formula & symmetry & case & functional & remark & result & measured \\
\hline
MoRu4Ga3 & Im-3m & double counting: fixed, bands: r2scan, kelvin: 600 & r2SCAN+DMFT at 600 K with a fixed double counting, paramagnetic & - & Eg (DMFT, paramagnetic) 0.0 eV; mass enhancement m*/m from DFT+DMFT 1.12; DMFT Sommerfeld coefficient Cel/T per formula unit 11.1 mJ/(mol K²); long-time μ_loc (DMFT) 0.07 μB; DMFT instantaneous local magnetic moment 1.663 μB & - \\
trigonal VFe4Co & P3m1 & - & DFT-r2SCAN & - & modulus of elasticity in shear 106 GPa; tensile modulus 262 GPa & - \\
orthorhombic TiCoPt & Cmcm & compare: mixture & RPBE & - & volume V from the Hammer–Hansen–Nørskov functional (RPBE) 14.08 Å3/atom; RPBE formation energy -0.616 eV per atom; highest RPBE on-site magnetic moment 0.00 μB & - \\
antiperovskite Mg3SbN & - & - & r2SCAN+rVV10 & - & ΔEf -0.78 eV per atom & - \\
orthorhombic Sc2Se3 & Fddd & - & DFT-HSE06 & - & calculated bandgap energy 1.38 eV & band gap 2.13 eV \\
MgCdZn2Se4 & I-42m & (103) surface & DFT-r2SCAN & - & surface energy γ 0.55 J/m^2 & - \\
monoclinic Li2B2Se5 & C2/c & - & G0W0 with the Wannier-Mott model (from r2SCAN) & estimated for the indirect exciton, with the direct one at 2.99 eV, and with the binding by the Wannier-Mott model & calculated optical energy gap from BSE on top of G0W0 2.77 eV & - \\
tetragonal YCo2B2 & I4/mmm & (001) slab, no spin & DFT-r2SCAN & - & WF 2.17 eV & - \\
TmNi2Al3 & P6/mmm & - & DFT-r2SCAN & - & modulus of elasticity in shear 81 GPa; tensile modulus 200 GPa & - \\
Bi2Pt2O7 pyrochlore & - & - & DFT-HSE06 & - & calculated bandgap energy 2.12 eV & - \\
orthorhombic TmMnSi & Pnma & - & DFT-r2SCAN & - & compression modulus 90 GPa & - \\
orthorhombic LiSi2N3 & Cmc21 & - & DFT-r2SCAN & - & modulus of elasticity in shear 132 GPa; tensile modulus 314 GPa & - \\
monoclinic B8O & Cm & - & diffusion Monte Carlo on cohesion (with LDA's fixed nodes, against r2SCAN) & - & change in cohesive energy on going from DFT to diffusion QMC -0.19 eV per atom & - \\
orthorhombic Ag2HgGeO4 & Fmm2 & - & DFT-r2SCAN & - & ΔEf -0.75 eV per atom & - \\
alpha-GaPO4 & - & - & G0W0 with the Bethe-Salpeter equation (from r2SCAN) & estimated for the indirect exciton, with the direct one at 7.46 eV & calculated optical energy gap from BSE on top of G0W0 7.32 eV & band gap 7.1 eV \\
rhombohedral Li4Fe3AlO8 & R-3m & - & r2SCAN+U & - & ΔEf -2.19 eV per atom & - \\
cubic CaMo2O4 & Fd-3m & - & r2SCAN+U+rVV10 & - & largest local moment 1.76 μB; μ0M 0.00 T; E(lowest non-FM order) − E(FM) -88 meV per magnetic atom & - \\
trigonal ZnRu2O6 & P321 & - & DFT-r2SCAN & - & ΔEf -1.15 eV per atom & - \\
triclinic C6H6O8N4 & P-1 & - & DFT-HSE06 & - & calculated bandgap energy 4.55 eV & - \\
orthorhombic NbCoAs & Pnma & - & the RPA on formation and cohesion (on r2SCAN's orbitals) & - & E_coh (RPA) 5.21 eV per atom & - \\
monoclinic Mg2V2O7 & C2/c & - & DFT-r2SCAN & - & ΔEf -2.77 eV per atom & Mg2V2O7 (triclinic, P-1): formation enthalpy -2835.9 kJ/mol (298 K) \\
rhombohedral CdMnTe2 & R3m & (11-20) slab & DFT-r2SCAN & - & ionization potential (IP) 5.67 eV & - \\
monoclinic AgVTeO5 & P21/c & - & r2SCAN+U & - & modulus of elasticity in shear 19 GPa; tensile modulus 49 GPa & - \\
orthorhombic Ti4Tc3Pt & Pmmm & (001) slab & DFT-r2SCAN & - & surface energy γ 2.46 J/m^2 & - \\
cubic Sc2O3 & Ia-3 & - & DFT-r2SCAN & - & ΔEf -3.86 eV per atom & formation enthalpy -1906.7 kJ/mol (298 K) \\
orthorhombic SrLa3MgAlO8 & Amm2 & - & DFT-r2SCAN & - & cell volume per atom 13.2 Å3/atom & - \\
orthorhombic CsCeMnO3 & Cmcm & - & r2SCAN+U & - & ΔEf -2.53 eV per atom & - \\
tetragonal DyTi2Ga4 & I4/mmm & (103) slab & DFT-r2SCAN & - & surface energy γ 1.54 J/m^2 & - \\
rhombohedral Ca3TeO6 & R-3 & (21-34) slab & DFT-r2SCAN & - & surface energy γ 1.18 J/m^2 & - \\
Ni3Rh4 & I4/mmm & (107) surface & DFT-r2SCAN & - & surface energy γ 2.01 J/m^2 & - \\
triclinic SnVO4 & P-1 & - & r2SCAN+U & - & modulus of elasticity in shear 100 GPa; tensile modulus 258 GPa & - \\
tetragonal MgNi2O4 & I41/amd & - & DFT-r2SCAN & - & magnetic moment per atom 0.29 Bohr magnetons per atom & - \\